Compound	Space group	Case	Method	Result	experiment
Li$_{4}$SrSe$_{2}$I$_{2}$	No. 123	-	MACE-MPA-0 (machine-learned potential)	formation energy -1.37 eV per atom	-
Sc2InN3	Immm	-	r²SCAN	calculated E$_{g}$ 1.56 eV	-
Ti$_{2}$Si$_{3}$C$_{5}$	No. 156	-0.5% [0001] uniaxial strain	r²SCAN	mean high-frequency relative permittivity 10.30; static refractive index n(0) averaged over directions 3.209	-
WMoS$_{3}$Se	No. 156	+0.5% (0001) biaxial strain	MACE-MPA-0+D3(BJ) (machine-learned potential)	volume 18.5 Å³ per atom	-
MgAu$_{2}$SiS$_{4}$	No. 31	-	LDA	formation energy -0.62 eV per atom	-
wurtzite cuprous chloride	-	+1% (0001) biaxial strain	PBE	volume 20.3 Å³ per atom	unstrained CuCl (P63mc): volume 21.25 Å³/atom (diffraction)
alpha-NbPd$_{3}$	-	-1.2% (100) biaxial strain	PBE	volume 15.5 Å³ per atom	unstrained NbPd3 (I4/mmm): volume 14.90 Å³/atom (diffraction)
PdAuSn$_{8}$	No. 21	-	PET-MAD-S 1.6 (machine-learned potential)	G$_{VRH}$ 19.02 GPa; Young's modulus (Voigt–Reuss–Hill average) 51.09 GPa; Poisson's ratio (Hill) 0.343; v$_{L}$ (polycrystal) 3.085 km s⁻¹; transverse elastic wave velocity in the polycrystal 1.508 km s⁻¹; Debye temperature Θ$_{D}$ from the average sound velocity 172.8 K	-